| crystal | space group | system | method | remark | result | expt. |
|---|---|---|---|---|---|---|
| monoclinic Ca2ZnN2 | C2/m, no. 12 | - | optB88-vdW | - | calculated smallest direct gap 0.521 eV | Ca2ZnN2 (crystalline Ca2ZnN2, I4/mmm): smallest direct gap = 1.9 eV (powder) |
| tetragonal Al4AsSb3 | P-4m2, no. 115 | +1% uniaxial strain parallel to [100] | HLE17 | - | calculated smallest direct gap 1.398 eV | - |
| orthorhombic Mg2PdO4 | Cmmm, no. 65 | - | HSE06 hybrid DFT | - | calculated smallest direct gap 3.405 eV | - |
| YCd2AsO6 | R3 | - | evGW0@r²SCAN | - | calculated smallest direct gap 3.870 eV | - |
| Sr2PbO4-type Cd2SnO4 | - | ε_biax = +2.4% in the (100) plane | GW (G0W0 from r²SCAN) | - | calculated smallest direct gap 1.566 eV | - |
| K2CuIrH6 | P-3m1 | +1% biaxial strain in the (0001) plane | DFT (PBEsol) | - | calculated smallest direct gap 1.711 eV | - |
| Ba2CaGeTe4 | P2/m | on the lattice of Ba2CaSnTe4 | HSE06 hybrid DFT | - | calculated smallest direct gap 2.410 eV | - |
| InGa3Al4P8 | R3m | - | DD-RSH-CAM | - | calculated smallest direct gap 2.348 eV | - |
| cubic NaAu3ZrSe4 | P-43m, no. 215 | - | r²SCAN0 | - | calculated smallest direct gap 2.013 eV | - |
| trigonal Cd2HgZn3S6 | P3m1, no. 156 | ε_biax = +1% in the (10-10) plane | HSE06 hybrid DFT | - | calculated smallest direct gap 1.794 eV | - |
| InGaMo2O8 | P-3m1 | - | HSE06 hybrid DFT | - | calculated smallest direct gap 4.148 eV | - |
| monoclinic Bi2S2Te | C2/m, no. 12 | +1.5% uniaxial strain parallel to [100] | rVV10 | doubtful: it relaxed to a cell whose proportions differ from the given one's by over 8% | calculated smallest direct gap 0.892 eV | - |
| cubic BAs | - | [001] axis strained by +3%, remaining dimensions unchanged | HISS | - | calculated smallest direct gap 4.373 eV; energy relative to the unstrained cell 11.66 meV/atom; uniaxial stress, positive in tension 9.179 GPa | unstrained BAs (zinc blende, F-43m): smallest direct gap = 4.12 eV (300 K, spectroscopic ellipsometry) |
| orthorhombic CaO2 | Cmcm, no. 63 | - | HSEsol | - | calculated smallest direct gap 4.953 eV | - |
| rhombohedral Cl | R-3m, no. 166 | - | mBEEF | - | calculated smallest direct gap 2.702 eV | - |
| Ba2SrSO6 | Fm-3m | - | HSE06 hybrid DFT | - | calculated smallest direct gap 5.599 eV; shear modulus (Hill average) 64.27 GPa; Young's modulus (Hill average) 164.6 GPa; elastic constant C11 233.9 GPa; elastic constant C12 70.77 GPa; elastic constant C44 54.76 GPa | - |
| As2SnSe5 | P1 | - | TM | - | calculated smallest direct gap 1.255 eV | - |
| tetragonal ZnCN2 | I-42d, no. 122 | 4 GPa | DFT-LDA | - | calculated smallest direct gap 3.739 eV | - |
| YTeBr | P4/nmm | - | DFT-LDA | - | calculated smallest direct gap 0.641 eV | - |
| tetragonal SrCa3S4 | P4/mmm, no. 123 | -1.5% uniaxial strain parallel to [110] | HSE06 hybrid DFT | - | calculated smallest direct gap 3.387 eV; energy relative to the unstrained cell 2.170 meV/atom; uniaxial stress, positive in tension -1.960 GPa | - |
| tetragonal LiZnPO4 | I-4, no. 82 | - | r²SCANh | - | calculated smallest direct gap 6.816 eV | - |
| orthorhombic BaCaLa2O5 | Immm, no. 71 | - | r2SCAN meta-GGA | - | calculated smallest direct gap 2.835 eV | - |
| tetragonal Al4C2SSe | I-4, no. 82 | - | r2SCAN meta-GGA | - | calculated smallest direct gap 1.874 eV | - |
| trigonal Al6As5Sb | P3m1, no. 156 | ε_biax = +3% in the (0001) plane | PBE0-1/3 | - | calculated smallest direct gap 2.555 eV | - |
| trigonal CaMg5As4 | P-3m1, no. 164 | - | WC | - | calculated smallest direct gap 1.211 eV | - |
| rhombohedral ScGaZnO4 | R3m, no. 160 | same cell size and shape as InGaZnO4 | HSE06 hybrid DFT | - | calculated smallest direct gap 4.045 eV | - |
| monoclinic GaAl2As2Bi | Cm, no. 8 | - | ωB97X | - | calculated smallest direct gap 4.927 eV | - |
| orthorhombic SrMgZn2F8 | Cmmm, no. 65 | +2.4% equibiaxial strain in (001), other strain components zero | B1WC | - | calculated smallest direct gap 6.631 eV | - |
| MgTe2 | Pnnm | - | DFT-LDA | - | calculated smallest direct gap 0.528 eV | - |
| orthorhombic Ga5AlN6 | Cmmm, no. 65 | ε_biax = +2% in the (001) plane | HISS | - | calculated smallest direct gap 2.850 eV | - |
| CsZnTlF4 | I4mm | - | WC | - | calculated smallest direct gap 4.393 eV | - |
| orthorhombic CdZnTe2 | Pmm2, no. 25 | ε_biax = -2% in the (001) plane | evGW@r²SCAN | - | calculated smallest direct gap 2.009 eV | - |